formula & space group & case & method & remark & result & lab value \\
\hline
SiO$_2$ (silicon(IV) oxide) & C2, No. 5 & (001) plane strained biaxially by -1% & DFT-LDA & - & average volume per atom 16 Å^3/atom & unstrained SiO2 (P3221): volume = 12.56 Å³/atom (298 K, diffraction) \\
Hf$_4$CrN$_5$ & I4/m, No. 87 & (001) plane strained biaxially by -1% & MACE-MPA-0 (machine-learned potential) & - & ΔE vs. the undeformed cell 3.234 meV per atom; average in-plane stress (σ$_{xx}$ + σ$_{yy}$)/2 (tensile > 0) -4.806 GPa & - \\
SnSi$_3$C$_2$Ge$_2$ & Pmm2, No. 25 & (001) plane strained biaxially by +1% & GFN1-xTB (tight binding) & doubtful: it relaxed to a cell whose proportions differ from the given one's by over 8% & density of states N(E) averaged over approximately E$_F$ ± 0.2 eV 0.204 states/eV per atom; ΔE vs. the undeformed cell 1.678 meV per atom; average in-plane stress (σ$_{xx}$ + σ$_{yy}$)/2 (tensile > 0) 1.624 GPa & - \\
Ge$_9$Si & R3m, No. 160 & - & GFN1-xTB (tight binding) & - & average volume per atom 24 Å^3/atom & - \\
InAlO$_3$ & C2/m, No. 12 & - & GGA-PBEsol & - & density 5.324 g/cm3; mean nearest-neighbour (NN) spacing 1.843 angstrom; unit cell dimension a 12.84 angstrom; lattice parameter b 3.172 angstrom; c-axis length 5.926 angstrom; conventional-cell β 101.2 ° & - \\
SnSi$_7$ & Cm, No. 8 & - & GFN1-xTB (tight binding) & - & average volume per atom 23 Å^3/atom & - \\
Pb3ZrTi2O9 & Pm & +4.5% shear strain between [100] and [010] & r2SCAN meta-GGA & - & ΔE vs. the undeformed cell 5.079 meV per atom; shear component of the stress tensor 2.838 GPa & - \\
Hf$_2$SrBaO$_6$ & P4/mmm, #123 & - & HSE06@PBE & - & theoretical E$_g$ (direct) 5.717 eV & - \\
Hf4ZrNbN6 & P3m1 & -3% biaxial strain in the (0001) plane & r2SCAN meta-GGA & - & average volume per atom 11 Å^3/atom & - \\
Sr$_4$Fe$_4$O$_{11}$ & Cmmm, No. 65 & ε_[001] = -1%, uniaxial & MACE-MPA-0 (machine-learned potential) & - & average volume per atom 13 Å^3/atom & unstrained Sr4Fe4O11 (Cmmm): volume = 12.17 Å³/atom (diffraction) \\
orthorhombic tungsten monophosphide & - & ε_[100] = -0.5%, uniaxial & GGA-PBE & - & unit cell dimension a 5.725 angstrom; lattice parameter b 3.272 angstrom; c-axis length 6.264 angstrom; density 12.16 g/cm3; mean nearest-neighbour (NN) spacing 2.471 angstrom; min. W–1NN distance 2.471 angstrom & WP (Pnma): a = 5.732, b = 3.249, c = 6.225 Å (single crystal, 120 K, single-crystal XRD, on the paper's own axes); unstrained WP (MnP-type, Pnma): density = 12.3 g/cm³ \\
Br2Cl3F3 & Cm & +2.25% biaxial strain in the (001) plane & DFT-LDA & doubtful: it relaxed to a cell whose proportions differ from the given one's by over 8% & m$_h$* (harmonic average over directions) 1.970 m0; ΔE vs. the undeformed cell 1.027 meV per atom; average in-plane stress (σ$_{xx}$ + σ$_{yy}$)/2 (tensile > 0) 0.321 GPa & - \\
RbLiTa$_2$O$_6$ & Fm-3m, No. 225 & - & HSE06@PBE & - & theoretical E$_g$ (direct) 3.991 eV & - \\
B3 magnesium monoxide & - & - & rSCAN & - & theoretical E$_g$ (direct) 4.347 eV & MgO (Fm-3m): band gap = 7.7 eV (approximate) \\
Zr$_3$SiO$_8$ & P-43m, No. 215 & - & GGA-PBEsol & - & density 5.670 g/cm3; mean nearest-neighbour (NN) spacing 1.904 angstrom; unit cell dimension a 5.011 angstrom; mean Si-site bond distance (CN = 4) 1.683 angstrom & - \\
Ti$_2$S$_3$Se & - & two-dimensional structure & GGA-PBEsol & - & mean nearest-neighbour (NN) spacing 2.415 angstrom; height difference Δz between the highest and lowest atoms 3.016 angstrom; unit cell dimension a 3.377 angstrom; lattice parameter b 5.860 angstrom; mean Ti-site bond distance (CN = 6) 2.435 angstrom & - \\